GGA-PBEsol run on orthorhombic BaISe (Immm, #71) finished: low-frequency dielectric constant = 7.5
r²SCAN run on KNaNb2O6 (Pm), -2.25% biaxial strain in the (001) plane finished: low-frequency dielectric constant = 43.9 [expt.: unstrained K0.5Na0.5NbO3 (alloy, Amm2): static permittivity = 420 (ceramic, at 100 kHz)]
GGA-PBEsol run on cubic AlCLi (F-43m, #216) finished: low-frequency dielectric constant = 12.6
GGA-PBEsol run on monoclinic Al₂Cu₂SSe₃ (C2, #5) (remark: doubtful) finished: low-frequency dielectric constant = 9.9
r²SCAN run on Ba3Sr3As2PBr3 (Cm), +2.4% biaxial strain in the (010) plane finished: low-frequency dielectric constant = 13.5
r²SCAN run on tetragonal AgGaS₂, under uniaxial strain of -0.75% in the [001] direction finished: low-frequency dielectric constant = 9.0 [expt.: unstrained AgGaS2 (I-42d): static permittivity = 8.41 (average over crystal directions)]
GGA-PBEsol run on Rb2LiAlF6 (Fm-3m) finished: low-frequency dielectric constant = 10.8
GGA-PBEsol run on trigonal CaO₃Sr₂ (P-3m1, #164) finished: low-frequency dielectric constant = 18.2
r²SCAN run on NaNCO (R-3) finished: low-frequency dielectric constant = 3.7
GGA-PBEsol run on rhombohedral AlH₃Rb₃Sb₃Sc₂ (R3, #146) finished: low-frequency dielectric constant = 10.6
r²SCAN run on ZnO2 (Pa-3), -4.5% biaxial strain in the (001) plane finished: low-frequency dielectric constant = 10.7
GGA-PBEsol run on SnGeC2 (Cmmm) finished: low-frequency dielectric constant = 12.1
GGA-PBEsol run on Cs4Rb2OTe2 (C2/m) finished: low-frequency dielectric constant = 11.5
GGA-PBEsol run on cubic CaF₆Si (Fm-3m, #225) finished: low-frequency dielectric constant = 4.4
r²SCAN run on Cs2NaGaBr6 (Fm-3m) finished: low-frequency dielectric constant = 8.3
GGA-PBEsol run on monoclinic CsLi₂RbS₄Zn₂ (C2, #5) finished: low-frequency dielectric constant = 9.8